Simulation summary

Task: estimate the r2SCAN result for Sc5TlGa2 in I4/mcm.
Answer: cell volume per atom 22 Å3/atom

Q: What does HSE06+D3 give for orthorhombic CdBeS2 in Pna21?
A: The cell volume per atom is 18 Å3/atom.

Task: estimate the r2SCAN result for pyrochlore Ho2Hf2O7.
Answer: cell volume per atom 13 Å3/atom

Measurements on TmAl3(BO3)4 (R32) find a volume of 8.96 Å³/atom (293 K, diffraction).
Q: What does r²SCAN+rVV10 give for huntite-type thulium aluminium borate?
A: The cell volume per atom is 9 Å3/atom.

Q: What does r2SCAN give for tetragonal In2Se2S in I41md?
A: The cell volume per atom is 34 Å3/atom.

In experiments on UFe3B2 (P6/mmm), the volume is 11.04 Å³/atom (diffraction).
Q: What does r2SCAN give for UFe3B2 in P6/mmm?
A: The cell volume per atom is 11 Å3/atom.

Q: What does r2SCAN give for monoclinic Hf4NiGe4 in C2/m?
A: The cell volume per atom is 17 Å3/atom.

Q: What does r2SCAN give for eta-carbide W4Ni2C?
A: The cell volume per atom is 13 Å3/atom.

Task: estimate the r2SCAN result for monoclinic Cd3UO6 in P21/c.
Answer: cell volume per atom 14 Å3/atom

Q: What does r2SCAN give for orthorhombic ScAl in Cmcm?
A: The cell volume per atom is 20 Å3/atom.

Q: What does r2SCAN give for triclinic MnFe4Al in P-1?
A: The cell volume per atom is 12 Å3/atom.

Experiment gives CaGe2O5 (P-1) a volume of 11.35 Å³/atom (diffraction).
Task: estimate the r2SCAN result for triclinic CaGe2O5.
Answer: cell volume per atom 11 Å3/atom

Task: estimate the r²SCAN+rVV10 result for monoclinic TaWO5 in C2/c.
Answer: cell volume per atom 12 Å3/atom

Task: estimate the r²SCAN+rVV10 result for BeCN2 in I-4m2.
Answer: cell volume per atom 9 Å3/atom

Task: estimate the r²SCAN+D4 result for monoclinic B15AsSe16 in Cm.
Answer: cell volume per atom 17 Å3/atom

Q: What does r2SCAN give for Sr11Mg2Si10 in C2/m?
A: The cell volume per atom is 28 Å3/atom.